{"formula": "zinc-blende ZnS", "xc": "PET-OMAD-S (machine-learned potential)", "Tr(κL)/3 at 300 K [W/(m K)]": 45.95, "isotopically pure lattice thermal conductivity κ_pure at 300 K, averaged over x, y and z [W/(m K)]": 53.91, "expt.": "thermal conductivity = 26.4 W/(m K) (zincblende, 273 K, natural mineral)"}
{"formula": "ordered Ga0.125Al0.875N", "sg": "Cmmm, no. 65", "case": "under biaxial strain of +2% in the (001) plane", "xc": "DFT-r2SCAN", "distance from aluminum to the furthest atom in its first coordination sphere [Å]": 2.089, "lattice strain perpendicular to the (001) planes [%]": -0.497}
{"formula": "ZnP2", "sg": "I4122", "xc": "evGW0@r2SCAN", "calculated smallest valence-to-conduction band gap at the same k-point [eV]": 2.825, "expt.": "ZnP2 (P41212): smallest direct gap = 2.46 eV (optical spectra)"}
{"formula": "A-Gd2O3", "xc": "mBEEF", "net magnetization [μB/atom]": 2.80}
{"formula": "Cd5BeS4Se2", "sg": "Pmm2, no. 25", "xc": "DFT-r2SCAN", "remark": "without LO-TO splitting", "highest-frequency Γ mode without LO–TO splitting [cm^-1]": 500}
{"formula": "Li2AlF6", "sg": "P-3m1, no. 164", "xc": "DFT-PBEsol", "ρ [g cm⁻³]": 1.620, "average distance from each atom to its closest neighbor [Å]": 1.793, "cell length a [Å]": 5.640, "c [Å]": 5.760, "⟨dNN⟩ (Li site, 12-fold coordination) [Å]": 3.123}
{"formula": "Sc2InN3", "sg": "Immm", "case": "at 15 GPa", "xc": "AM05", "calculated band gap [eV]": 1.05}
{"formula": "Co8N", "sg": "Fm-3m, no. 225", "xc": "DFT-PBEsol", "lowest zone-center optical phonon frequency (negative if imaginary) [cm^-1]": 119.1}
{"formula": "Y2AgSn", "sg": "Fm-3m, no. 225", "xc": "DFT-PBEsol", "N(E) within ~0.2 eV of EF [states/eV per atom]": 0.978, "average Fermi velocity [10⁵ m/s]": 2.358, "arithmetic mean of the Voigt and Reuss shear moduli [GPa]": 26.71, "Hill Young's modulus EH [GPa]": 71.49, "elastic stiffness coefficient c11 [GPa]": 91.81, "elastic stiffness coefficient c12 [GPa]": 64.65}
{"formula": "CaNiCu4", "sg": "P-6m2, no. 187", "xc": "DFT-PBEsol", "compression modulus [GPa]": 116}
{"formula": "L12 Pt3Sn", "case": "under biaxial strain of +2% in the (001) plane", "xc": "DFT-r2SCAN", "volume per atom [Å³/atom]": 16.5, "expt.": "unstrained Pt3Sn (Pm-3m): volume = 16.00 Å³/atom (diffraction)"}
{"formula": "Cs3BO3", "sg": "P63/m, no. 176", "xc": "DFT-PBEsol", "volume per atom [Å³/atom]": 28.8}
{"formula": "CuGaGe", "sg": "F-43m, no. 216", "xc": "DFT (LDA)", "ΔHf [eV per atom]": -0.04}
{"formula": "KMgTlF4", "sg": "I4mm", "xc": "DFT-HSE06", "calculated smallest valence-to-conduction band gap at the same k-point [eV]": 5.132}
{"formula": "Ce2N2S", "sg": "P-3m1, no. 164", "xc": "PET-OMat-S (machine-learned potential)", "remark": "without LO-TO splitting", "highest-frequency Γ mode without LO–TO splitting [cm^-1]": 462}
{"formula": "Zr4WCr", "sg": "P4/mmm, no. 123", "xc": "SCAN+rVV10", "N(E) within ~0.2 eV of EF [states/eV per atom]": 1.296, "spin polarisation near the Fermi level [%]": 3.73, "largest atomic spin magnetic moment [μB]": 3.254}
{"formula": "YNiGa2Al4", "sg": "P4/mmm", "xc": "DFT-HSE06", "remark": "doubtful: it includes the strain energy of another functional's geometry", "ΔHf [eV per atom]": -0.55}
{"formula": "AlP", "sg": "I4mm, no. 107", "xc": "DFT-HSE06", "calculated band gap [eV]": 0.00, "expt.": "AlP (F-43m): band gap = 2.45 eV (300 K, indirect)"}
{"formula": "Pt2CuAl", "sg": "I4/mmm, no. 139", "xc": "DFT-r2SCAN", "ΔHf [eV per atom]": -0.76}
{"formula": "K2OsO2Br3Cl", "sg": "Fmm2", "xc": "DFT (LDA)", "remark": "doubtful", "conduction-band effective mass [m₀]": 0.76}
{"formula": "TiTa2Mo6", "sg": "P-31m, no. 162", "xc": "EAM (force field)", "arithmetic mean of the Voigt and Reuss shear moduli [GPa]": 97.65, "Hill Young's modulus EH [GPa]": 255.7, "elastic stiffness coefficient c11 [GPa]": 358.2, "elastic stiffness coefficient c12 [GPa]": 155.9, "elastic stiffness coefficient c13 [GPa]": 153.6, "elastic stiffness coefficient c33 [GPa]": 368.5}
{"formula": "2H-SnS2", "sg": "P-3m1", "case": "+1.2% shear strain between [0001] and [11-20]", "xc": "r2SCAN+D3(BJ)", "strain-induced change in total energy [meV/atom]": 0.102, "shearing stress [GPa]": 0.114}
{"formula": "YScTa", "sg": "I4mm, no. 107", "xc": "DFT-PBEsol", "volume per atom [Å³/atom]": 23.2}
{"formula": "Sc3AlGeO8", "sg": "Cm, no. 8", "xc": "DFT (LDA)", "conduction-band effective mass [m₀]": 0.74}